| formula | space group | case | measured | theory | remark | result |
|---|---|---|---|---|---|---|
| Hf1 O8 Ti2 Zr1 | Pm, No. 6 | uniaxial ε_[001] = +2%, ε⊥ = 0 | - | PET-OMAD-S (machine-learned potential) | - | energy relative to the unstrained cell 3.110 meV/atom; uniaxial stress, positive in tension 2.664 GPa |
| Bi2 Sn1 Te4 | - | two-dimensional (2D) nanosheet | - | HSE06@PBE | - | electron affinity 4.10 eV |
| K1 P2 | Fd-3m, No. 227 | - | - | SevenNet-0 (machine-learned potential) | - | longitudinal speed of sound in a polycrystal 6.531 km/s; transverse speed of sound in a polycrystal 3.021 km/s; elastic Debye temperature 378.8 K |
| ordered Hf0.5Zr0.5Si | Pmc21, No. 26 | -0.8% equibiaxial strain in (010) | - | PBE | - | volume 17.3 Å³/atom |
| elpasolite CLYC | - | uniaxially strained by +1% along [110] | - | optB88-vdW | - | mean electron mass 1.47 m_e |
| Pb1 Sn1 | R-3m, No. 166 | +3% equibiaxial strain in (10-10) | - | r²SCAN | - | density of states within about 0.2 eV of the Fermi level 0.518 states/eV per atom; mean Fermi velocity 13.11 10⁵ m/s; mean in-plane stress, positive in tension 0.835 GPa |
| rutile magnesium fluoride | P42/mnm, No. 136 | initially in the rutile phase | volume 10.87 Å³/atom (diffraction) | LDA | - | volume 10.4 Å³/atom |
| Co5 Pd1 | R32, No. 155 | uniaxially strained by -2% along [1-100] | - | PBEsol | - | lattice constant a 4.311 Å; lattice constant c 12.20 Å; density 10.03 g/cm³; mean distance to the nearest neighbour 2.450 Å; shortest distance from Co to its first shell of neighbours 2.427 Å; longest distance from Co to its first shell of neighbours 2.553 Å |
| WMoSi4 | C2/m | -2% uniaxial strain along [100] | - | PBEsol | - | volume 13.2 Å³/atom |
| Cs3AuS | P63/mmc | - | - | PBE | - | computed smallest direct gap 1.862 eV |
| Au1 In1 O1 | P4/mmm, No. 123 | - | - | PBEsol | - | volume 17.1 Å³/atom |
| cubic perovskite rubidium manganese fluoride | - | fixed KMnF3 cell | - | WC | - | net moment 0.00 μB/atom |
| O6 Pb2 Sn1 Ti1 | Amm2, No. 38 | - | - | PBEsol | without LO-TO splitting | top optical phonon 770 cm-1 |
| cubic ScPb2TaO6 | - | - | - | PBEsol | - | energy of formation -2.46 eV/atom |
| ordered Sc0.5In0.5N | R-3m, No. 166 | -3.6% equibiaxial strain in (0001) | - | optB88-vdW | - | volume 11.6 Å³/atom |
| Ag1 O4 Sb1 V1 | P4322, No. 95 | - | - | PBE+U | - | volume 13.8 Å³/atom |
| hafnium diselenide | - | two-dimensional (2D) nanosheet, fixed HfS2 cell | - | PBEsol | - | work function 5.12 eV |
| Al1 Cu2 Ga1 Se4 | I-4, No. 82 | - | - | HSEsol | - | computed smallest direct gap 1.678 eV |
| Sr2TiPbO6 | P4/mmm | - | - | SevenNet-l3i5 (machine-learned potential) | - | volume 14.0 Å³/atom |
| YRe2SiC | Cmcm | +0.5% uniaxial strain along [001] | - | r²SCAN | - | longest distance from Si to its first shell of neighbours 2.492 Å; mean transverse strain -0.172 % |
| Cd2 Mg1 S4 Zn1 | P3m1, No. 156 | P3m1 ordered phase, 30% dissimilar pairs | - | PBEsol | - | volume 22.7 Å³/atom |
| ordered Sn0.25Si0.25Ge0.5 | Pm, No. 6 | - | - | PBEsol | - | lattice constant a 7.144 Å; lattice constant b 4.116 Å; lattice constant c 10.06 Å; density 4.919 g/cm³; mean distance to the nearest neighbour 2.461 Å; β of the conventional cell 90.10 ° |
| ZB indium phosphide | - | - | electronic permittivity 9.52 (single crystal, optical value extrapolated to zero energy), refractive index 3.45 (at 918 nm) | LDA | doubtful | mean electronic relative permittivity 12.21; long-wavelength refractive index (mean over directions) 3.495 |
| Ge5 Pb1 Si4 | I-4m2, No. 119 | +2% equibiaxial strain in (001) | - | PBEsol+SOC | - | computed band gap 0.00 eV |
| C2 V1 W1 | Pmm2, No. 25 | - | - | PBEsol | - | density of states within about 0.2 eV of the Fermi level 0.720 states/eV per atom; mean Fermi velocity 3.042 10⁵ m/s |
| Ta | Im-3m | - | shear modulus 69.2 GPa (bcc), Young's modulus 185.7 GPa (isotropic), C11 261 GPa (bcc, single crystal, 300 K, adiabatic), C12 157 GPa (bcc) | LDA | - | density of states within about 0.2 eV of the Fermi level 1.290 states/eV per atom; mean Fermi velocity 6.294 10⁵ m/s; shear modulus (Hill average) 70.79 GPa; Young's modulus (Hill average) 191.8 GPa; elastic constant C11 305.2 GPa; elastic constant C12 176.8 GPa |
| tungsten dinitride | P-6m2, No. 187 | uniaxially strained by +2% along [1-100] | - | r²SCAN | - | energy relative to the unstrained cell 6.163 meV/atom; uniaxial stress, positive in tension 10.27 GPa |
| Ca3 N4 Sr1 Zn2 | Amm2, No. 38 | +1.5% equibiaxial strain in (001) | - | r²SCAN | - | longest distance from Sr to its first shell of neighbours 2.633 Å; strain normal to the (001) plane -0.578 % |
| wurtzite magnesium oxide | P63mc, No. 186 | P = 4.5 GPa | MgO (Fm-3m) at ambient pressure: volume 9.34 Å³/atom (300 K, diffraction) | SCAN | - | volume 10.6 Å³/atom |
| ScPb2SbO6 | Fm-3m | +4.5% biaxial strain in the (001) plane, other dimensions held | - | PBEsol | - | computed smallest direct gap 2.238 eV |
| Bi3 Ga2 In1 | P3m1, No. 156 | +1.6% equibiaxial strain in (0001) | - | PBE | - | volume 36.3 Å³/atom |
| C1 In1 Sn1 V1 | P3m1, No. 156 | - | - | PET-OMat-S (machine-learned potential) | - | volume 20.2 Å³/atom |